First-principles data

formula, symmetry, method, theoretical bandgap [eV], measured
bixbyite indium(III) oxide, "Ia-3, No. 206", HSE06, 2.60, "band gap = 2.9 eV (bixbyite, direct)"
CsTiO(OH)3, "R-3m, No. 166", HSEsol, 6.54, -
ordered GaTe0.5Se0.5, "R3m, No. 160", HSE06, 1.20, "GaTe0.5Se0.5 (alloy, monoclinic, C2/m): band gap = 1.8 eV (nanostructure, photoluminescence)"
CdSiTe3, "P42/mnm, No. 136", G0W0 with spin-orbit coupling, 2.12, -
Sr3InN3, "P63/m, No. 176", r2SCANh, 1.18, -
MoGa6Al7Sb7As7, R3, HSE06, 0.00, -
Ag2ZnNiO4, "C2/c, No. 15", HSE06, 1.44, -
ordered PtGe0.5Si0.5, "Pmc21, No. 26", r2SCAN, 0.00, -
CaCd2P2, P-3m1, HSE06, 1.65, "band gap = 1.58 eV (powder, photoluminescence)"
BaCd2Te3, "Pmn21, No. 31", HSE06, 1.83, -
CsSi3P3, "C2/m, No. 12", HSE06, 0.92, -
cubic BaF2, Fm-3m, r2SCAN, 7.41, band gap = 10.5 eV
BiSc7In8F48, "R-3, No. 148", r2SCAN0, 7.74, -
vanadium dioxide, "P4/nmm, No. 129", r2SCAN, 1.20, "VO2 (monoclinic M1, P21/c): band gap = 0.6 eV"
RbAlTe2, I-42d, HSE06+D3, 3.01, -
La3BiO6, "R-3, No. 148", HSEsol, 3.75, -
ThRuTe, "F-43m, No. 216", HSE06, 0.73, -
TcB3O8, "P212121, No. 19", HSE06, 3.96, -
CsLi4BaSrLaAl12N16, "I-4, No. 82", DD-r2SCANH with spin-orbit coupling, 4.45, -
NiNb3F18, "R32, No. 155", HSE06, 3.27, -
HgAl2SiAs4, "I-42m, No. 121", G0W0 with spin-orbit coupling, 1.94, -
HgCdZn(SH)S2Cl, "Pm, No. 6", HSE06+D3, 2.52, -
Li4Mn7O16, "R-3m, No. 166", r2SCAN+U, 0.00, -
(SF6)(F2), "R-3, No. 148", DD-r2SCANH, 13.01, -